Simulation summary

Compound  Space group  Case  Theory  Remark  Result  experiment
MoGa4  Immm  -  PBE  -  energy of formation 0.10 eV per atom  -
ordered Sb2Se1.5Te1.25S0.25  -  nanosheet, ε_biax = +1% in plane  LDA  doubtful  electron affinity 4.30 eV  -
HfZrB2  P4/mmm  -  PET-MAD-S 1.6 (machine-learned potential)  -  lowest optical phonon at the zone centre (negative if imaginary) 146.5 cm⁻¹  -
CoPtCu  P3m1, #156  -  revPBE  -  net moment 0.64 μB per atom  -
BaAu2Se2  I4/mmm, #139  -  LDA  -  energy of formation -0.70 eV per atom  -
YPb2TaO6  Amm2, #38  -  r2SCAN+rVV10  -  mean electron mass 0.42 electron masses  -
ordered GaP0.25As0.25Sb0.5  Cm, #8  -0.8% isotropic strain within the (001) plane  PW91  -  volume 25.6 Å³ per atom  -
ordered MoS1.5Se0.5  R3m, #160  -1% isotropic strain within the (0001) plane  PBE+D3(BJ)  -  lattice constant a 3.152 Å; lattice constant c 36.58 Å; density 5.809 g/cm³; mean distance to the nearest neighbour 2.415 Å; shortest distance from S to its first shell of neighbours 2.389 Å; longest distance from S to its first shell of neighbours 2.400 Å  -
ScIn2GaO6  R3  -  PBEsol  -  lattice constant a 5.347 Å; lattice constant c 14.17 Å; density 6.250 g/cm³; mean distance to the nearest neighbour 2.043 Å  -
MoSe2  -  sheet, on the lattice of MoS2  HSE06@PBE  -  electron affinity 3.44 eV  -
InScO3  P63/mmc, #194  -  PBEsol  -  volume 12.7 Å³ per atom  -
SnZn2O3  Cm  -  r2SCAN+rVV10  doubtful: it includes the strain energy of another functional's geometry  energy of formation -1.47 eV per atom  -
NbZr3N4  Cmmm, #65  -  PBE  -  density of states within about 0.2 eV of the Fermi level 0.395 states/eV per atom  -
InS  P-6m2, #187  at the lattice parameters of InSe  PBE+D3(BJ)  -  theoretical smallest direct gap 0.385 eV  unstrained InS (β, orthorhombic): smallest direct gap 2.58 eV
Ag2TaSbO6  R-3, #148  -  PBE  -  mean electron mass 0.29 electron masses  -
KLaHf2O6  P4/mmm, #123  -  HSE06@PBE  -  theoretical smallest direct gap 5.481 eV  -
YSc6AlN8  Pmm2, #25  under +1.5% shear between [001] and [100]  PBE  -  mean distance to the nearest neighbour 2.208 Å; shortest distance from Y to its first shell of neighbours 2.281 Å; longest distance from Y to its first shell of neighbours 2.376 Å  -
cubic Laves phase SrRh2  -  -  PET-OMat-S (machine-learned potential)  -  energy of formation -0.23 eV per atom  -
CdMn3Se4  P3m1, #156  under biaxial strain of +2.4% in the (0001) plane, other dimensions fixed  optB86b-vdW+U  -  largest spin moment on one atom 4.613 μB  -
SbB3O6  C2, #5  -  HSE06@PBE  -  theoretical smallest direct gap 5.634 eV  -
BC2N  P2221  -0.8% biaxial strain in the (010) plane  r2SCAN  -  theoretical band gap 2.49 eV  unstrained BC2N (phase not stated): band gap 2.1 eV (indirect, high-resolution EELS)
LaBi2FeO6  R3, #146  at a pressure of 10 GPa  LAK  doubtful  hole mass (harmonic mean over directions) 2.104 m_e  -
Ruddlesden-Popper Sr2TiO4  -  -  PBEsol  without LO-TO splitting  top optical phonon 557 cm⁻¹  highest zone-centre phonon 578 cm⁻¹ (powder, Raman)
delta-NbN  -  -  SevenNet-l3i5 (machine-learned potential)  -  volume 11.0 Å³ per atom  volume 10.50 Å³/atom (diffraction)